Crystal	Symmetry	Method	Remark	Result	experimental value
AgKO	I4/mmm	GW (G0W0 from r2SCAN)	-	theoretical minimum direct band gap 3.58 eV; Z factor at the valence band edge 0.71; CBM quasiparticle weight Z 0.80; theoretical band gap with SOC 3.32 eV; theoretical spin-orbit-corrected direct band-gap energy 3.55 eV	-
Zr3PbRb2O8	R3m	HSE06	-	theoretical minimum direct band gap 4.88 eV; theoretical band gap with SOC 4.65 eV; theoretical spin-orbit-corrected direct band-gap energy 4.67 eV	-
zinc metagermanate (ZnGeO3)	Amm2	HSE06	-	theoretical minimum direct band gap 3.35 eV; theoretical band gap with SOC 3.35 eV	-
C3H3Br2Cu2N3	P6_3mc	r2SCAN+rVV10	-	theoretical minimum direct band gap 0.94 eV	-
AlSiAs3	Pnma	HSE06	-	theoretical minimum direct band gap 1.36 eV; theoretical band gap with SOC 0.45 eV	-
TbNaO2	I4_1/amd	HSE06	4f levels left out	theoretical minimum direct band gap 5.64 eV	-
NpRh2Na2S6	C2/m	HSE06	-	theoretical minimum direct band gap 2.11 eV	-
BaMg2Cl6	P-31m	HSE06	-	theoretical minimum direct band gap 7.00 eV; theoretical band gap with SOC 6.95 eV	-
AuCuCs2Cl6	I4/mmm	HSE06	-	theoretical minimum direct band gap 0.88 eV; theoretical band gap with SOC 0.88 eV; theoretical spin-orbit-corrected direct band-gap energy 0.93 eV	-
alpha-VO4Te	-	HSE06	-	theoretical minimum direct band gap 2.73 eV; theoretical band gap with SOC 2.61 eV	-
ZnCa5O6	C2/m	HSE06	-	theoretical minimum direct band gap 5.15 eV; theoretical band gap with SOC 5.14 eV	-
stannic iodate (Sn(IO3)4)	P-1	HSE06	-	theoretical minimum direct band gap 4.39 eV; theoretical band gap with SOC 4.16 eV; theoretical spin-orbit-corrected direct band-gap energy 4.35 eV	band gap 3.96 eV